First-principles data

Li4CdAs2 (Pmm2)
functional: HSE06
calculated energy gap: 1.4 eV

Cd<sub>2</sub>BaP<sub>2</sub> (P-3m1, No. 164)
functional: r²SCAN+rVV10, averaged at 300 K
mean hole effective mass m<sub>h</sub>*: 0.41 mₑ

CsSiH<sub>3</sub> (P2<sub>1</sub>/m, No. 11)
functional: r²SCAN+rVV10
average volume per atom: 20 Å3/atom

RaSrNb2O7 (Cmc21)
functional: r²SCAN
net magnetization: 0.0 μ_B/atom

La<sub>3</sub>BS<sub>6</sub> (Cmc2<sub>1</sub>, No. 36)
functional: r²SCAN
enthalpy of formation: -2.0 eV atom⁻¹

NbKSe<sub>2</sub> (P-6m2, No. 187)
functional: r²SCAN+rVV10
frequency of the lowest-lying optical mode: 113 cm⁻¹
frequency of the highest optical mode at the Γ point (LO–TO splitting included): 309 cm⁻¹
K vibrational wavenumber (in phase with its own images): 130 cm⁻¹

ordered PdIn<sub>0.5</sub>Al<sub>0.5</sub> (P4/mmm, No. 123)
functional: r²SCAN, for the best-conducting or the mean polarisation
lowest plasmon resonance energy (max-conductivity or avg. polarization): 14.59 eV

Mg2VN3 (Cmc21)
functional: r²SCAN
average volume per atom: 12 Å3/atom

KF (Pm-3m)
functional: HSE06
calculated energy gap: 8.9 eV
observed: KF (rocksalt, Fm-3m): band gap = 10.7 eV

MnAs2 (I212121)
functional: r²SCAN+rVV10
net magnetization: 0.0 μ_B/atom

Rb4Bi2O5 (P21/m)
functional: r²SCAN
ion-clamped dielectric constant (r²SCAN): 3.31

Be<sub>2</sub>Pt<sub>2</sub>Si (P-3m1, No. 164)
functional: PBEsol
average volume per atom: 13 Å3/atom

BeLi<sub>2</sub>Si (P6<sub>3</sub>/mmc, No. 194)
functional: PBEsol
average volume per atom: 14 Å3/atom

Rh<sub>2</sub>RbP<sub>2</sub> (P4/nmm, No. 129)
functional: r²SCAN+rVV10
density: 5.63 g/cc
E<sub>hull</sub> (compound itself excluded from the hull): 286 meV per atom
cohesive energy of the solid: 4.46 eV atom⁻¹
electronic density of states at the Fermi level N(E<sub>F</sub>): 0.51 per eV per atom

ZrPb<sub>2</sub>S<sub>4</sub> (I4/mmm, No. 139)
functional: r²SCAN+rVV10
remark: without LO-TO splitting
highest-frequency Γ mode without LO–TO splitting: 378 cm⁻¹

KAsSe2 (Ama2)
functional: r²SCAN
enthalpy of formation: -0.7 eV atom⁻¹

TlLiI<sub>2</sub> (I4/mcm, No. 140)
functional: PBEsol, fully quasi-harmonic
mean linear thermal expansion coefficient at 300 K (full QHA, PBEsol): 93.7 ppm/°C

Zn<sub>2</sub>Sc (P6/mmm, No. 191)
functional: r²SCAN
enthalpy of formation: -0.4 eV atom⁻¹

SnBeF<sub>4</sub> (C222<sub>1</sub>, No. 20)
functional: r²SCAN, for one domain at 0 K
magnitude of d<sub>33</sub> along [001]: 0.0 pC/N

AlCo<sub>3</sub>O<sub>6</sub> (C2/m, No. 12)
functional: HSE06
calculated direct gap E<sub>g</sub>^dir: 3.90 eV

Sr4Zr3(CN2)10 (P2221)
functional: HSE06
calculated energy gap: 3.8 eV

Cd<sub>3</sub>CaO<sub>4</sub> (Pm-3m, No. 221)
functional: r²SCAN+rVV10
average volume per atom: 13 Å3/atom

Ga<sub>2</sub>LiSbSe<sub>2</sub> (I-4m2, No. 119)
functional: HSE06
enthalpy of formation: -0.7 eV atom⁻¹

NaLi3O (R3m)
functional: r²SCAN
density: 1.21 g/cc
E<sub>hull</sub> (compound itself excluded from the hull): 165 meV per atom
cohesive energy of the solid: 2.75 eV atom⁻¹
electronic density of states at the Fermi level N(E<sub>F</sub>): 0.20 per eV per atom

CdI2-type PdTe<sub>2</sub>
functional: r²SCAN
phonon-limited resistivity along the most conductive direction at 300 K: 22.09 μΩ-cm
electrical resistivity anisotropy ratio (max/min): 1.20
phonon-limited resistivity at 77 K from the Ziman formula (r2SCAN): 4.83 μΩ-cm
temperature coefficient of the phonon-limited resistivity at 300 K in r2SCAN: 0.345 % per K
Drude momentum relaxation time at T = 300 K calculated with r²SCAN: 7.3 fs
intraband plasma energy at the r2SCAN level: 5.34 eV
observed: plasma energy = 4.5 eV (roughly, in the basal plane, at a low temperature, from the optical conductivity's spectral weight, on a single crystal)

CaPd2B2C (I4/mmm)
functional: r²SCAN
enthalpy of formation: -0.5 eV atom⁻¹

Ga<sub>2</sub>MgGe<sub>2</sub>O<sub>8</sub> (P-3, No. 147)
functional: r²SCAN
m<sub>h</sub>* along the heaviest direction: 40.06 mₑ
vertical energy spacing from the valence band edge to the next band below: 0.50 eV
closest approach in energy of the next band to the lowest conduction band in the vicinity of the CBM: 2.40 eV
closest approach in energy of the top valence band to the next lower band around the VBM: 0.19 eV
splitting between the spin-up and spin-down conduction band minima: 0.00 eV
energy separation between the VBM and the opposite-spin valence band edge: 0.00 eV

ZnNaP (P6<sub>3</sub>/mmc, No. 194)
functional: r²SCAN, averaged at 300 K
mean hole effective mass m<sub>h</sub>*: 0.44 mₑ

CdBO<sub>2</sub>F (Cmc2<sub>1</sub>, No. 36)
functional: r²SCAN
average volume per atom: 13 Å3/atom

OsBa<sub>2</sub>H<sub>6</sub> (Fm-3m, No. 225)
functional: r²SCAN+D3
enthalpy of formation: -0.7 eV atom⁻¹

AgBiCdSe3 (P3m1)
functional: r²SCAN
enthalpy of formation: -0.4 eV atom⁻¹

Pt<sub>2</sub>YSi<sub>2</sub> (P4/nmm, No. 129)
functional: r²SCAN
density: 10.38 g/cc
E<sub>hull</sub> (compound itself excluded from the hull): -63 meV per atom
cohesive energy of the solid: 6.12 eV atom⁻¹
electronic density of states at the Fermi level N(E<sub>F</sub>): 0.43 per eV per atom